* orthorhombic As₂Nb₅P₄Ta (Imm2, no. 44), +1% uniaxial strain along [001]: PBEsol average volume per atom 16 Å3/atom
* trigonal CMo₄N₅Ta₂ (P3m1, no. 156): PBEsol mean density of states in a window of roughly ±0.4 eV centred on E_F 0.385 states/eV per atom
* Ag3VO4 (C2/c), +1.5% biaxial strain in the (001) plane: PBEsol average volume per atom 14 Å3/atom; vs experiment: unstrained Ag3VO4 (C2/c): volume 14.55 Å³/atom (153 K, diffraction)
* ZrC (P63/mmc): PBEsol mean density of states in a window of roughly ±0.2 eV centred on E_F 0.098 states/eV per atom
* monoclinic CdMn₂Se₄Zn (Pm, no. 6): MACE-MPA-0 (machine-learned potential) (remark: not the ground state) average volume per atom 27 Å3/atom
* cubic BaCaMgO₆Te (F4̄3m, no. 216), on the lattice of BaSrMgTeO6: PBEsol average distance from each atom to its closest neighbor 2.128 Å, mean Ca-site bond distance (CN = 12) 2.835 Å
* rhombohedral C₄Ge₂Si₅Zr (R3, no. 146): r2SCAN hole effective mass (harmonic mean over directions) 0.413 m_e
* KInHf2O6 (P4/mmm): SCAN (remark: doubtful: it includes the strain energy of another functional's geometry) formation energy per atom -2.8 eV/atom
* trigonal C₅MoSi₄ (P3m1, no. 156): MACE-MPA-0 (machine-learned potential) (remark: without LO-TO splitting) highest optical phonon frequency at Γ 836 cm^-1
* ZrPtP2Cl2 (Pm), -0.5% uniaxial strain along [100]: PBE+D3(BJ) lattice parameter along the a axis 4.428 Å, b-axis length 3.946 Å, lattice constant c 7.143 Å, ρ 5.585 g/cm^3, average distance from each atom to its closest neighbor 2.388 Å, minimum first-shell distance around P 2.278 Å
* BTaC2 (R3m): PBE average volume per atom 11 Å3/atom
* hexagonal LiO (P6̄2m, no. 189): PBEsol average volume per atom 8 Å3/atom; vs experiment: LiO (P63/mmc): volume 8.37 Å³/atom (diffraction)
* tetragonal Ni₂Si₂Y (I4/mmm, no. 139): PET-MAD-S 1.6 (machine-learned potential) elastic stiffness coefficient c44 96.60 GPa, Poisson's ratio (Hill) 0.269, isotropic aggregate V_P 6.251 km s⁻¹, shear sound speed (polycrystalline) 3.516 km s⁻¹, θ_D from elastic constants 474.6 K
* tetragonal La₃Si₂ (P4/mbm, no. 127), at 1 GPa: SevenNet-l3i5 (machine-learned potential) average volume per atom 28 Å3/atom
* hexagonal FeGeMg (P6̄2m, no. 189): PBEsol average volume per atom 15 Å3/atom
* Ni2InSb (P21), at 6 GPa: PBEsol lattice parameter along the a axis 4.861 Å, b-axis length 5.006 Å, lattice constant c 5.029 Å, ρ 9.644 g/cm^3, average distance from each atom to its closest neighbor 2.541 Å, minimum first-shell distance around Sb 2.503 Å
* monoclinic Al₂GaIn₂N₈Y₃ (Cm, no. 8), -1.2% uniaxial strain along [100]: PBEsol conduction-band effective mass 0.47 m_e
* rhombohedral Al₄GaP₅ (R3m, no. 160), +3% biaxial strain in the (0001) plane: PET-OMat-S (machine-learned potential) average volume per atom 22 Å3/atom
* cubic Si₅Sn₃ (P4̄3m, no. 215), -1.2% uniaxial strain along [111]: PBEsol softest optical mode frequency at q = 0 (negative if unstable) 63.59 cm^-1
* MgCuGaAl3O8 (R3m): PBE (remark: doubtful: it includes the strain energy of another functional's geometry) formation energy per atom -2.5 eV/atom
* monoclinic NbRe₂Ta (C2/m, no. 12): SCAN mean density of states in a window of roughly ±0.2 eV centred on E_F 0.509 states/eV per atom, mean magnitude of the group velocity on the Fermi surface 6.736 10⁵ m/s
* TiAlN2 (P3m1): PBE mean density of states in a window of roughly ±0.4 eV centred on E_F 0.348 states/eV per atom, spin polarization near the Fermi level -0.42 %, highest spin magnetic moment among all atomic sites 0.273 μ_B
* hexagonal AsBrW (P6̄m2, no. 187): PBE+D3(BJ) lattice parameter along the a axis 3.125 Å, lattice constant c 13.59 Å, ρ 9.789 g/cm^3, average distance from each atom to its closest neighbor 2.628 Å
* Ga2In2AsSb3 (Pm), -2% biaxial strain in the (100) plane: LDA computed bandgap 0.0 eV
* B1 SeZn: r2SCAN+D3(BJ) mean density of states in a window of roughly ±0.2 eV centred on E_F 0.180 states/eV per atom, mean magnitude of the group velocity on the Fermi surface 4.614 10⁵ m/s, Hill-averaged shear modulus G_H 44.27 GPa, Young's modulus (Voigt–Reuss–Hill average) 113.2 GPa, relative energy vs. the wurtzite polymorph 291.9 meV per atom, Poisson's ratio (Hill) 0.278; vs experiment: SeZn (F-43m): shear modulus 29.1 GPa, Young's modulus 69 GPa; SeZn (sphalerite, F-43m): Poisson's ratio 0.28 (CVD material)
* monoclinic GeO₇Sc₂Si (Cm, no. 8): r2SCAN+D3(BJ)-ATM computed bandgap 5.0 eV
* trigonal Ga₂InP₃ (P3m1, no. 156): PBEsol average volume per atom 22 Å3/atom
* monoclinic BaSb₂ (P2₁/m, no. 11), -3% uniaxial strain along [010]: PBE average volume per atom 36 Å3/atom
* trigonal As₂BiGa₂In (P3m1, no. 156): PET-OMAD-S (machine-learned potential) (remark: without LO-TO splitting) highest optical phonon frequency at Γ 241 cm^-1
* LaYAu2Bi4 (P4mm), -2% uniaxial strain along [100]: PET-OMat-S (machine-learned potential) total energy per atom referenced to zero strain 1.596 meV per atom, stress along the uniaxial loading direction (positive for tension) -0.932 GPa
* orthorhombic FeNi₆Pt (Pmm2, no. 25): PBEsol longest Fe bond length in the first coordination shell 2.517 Å
* orthorhombic FeMnTa (Amm2, no. 38): r2SCAN (remark: doubtful: it includes the strain energy of another functional's geometry) formation energy per atom 0.0 eV/atom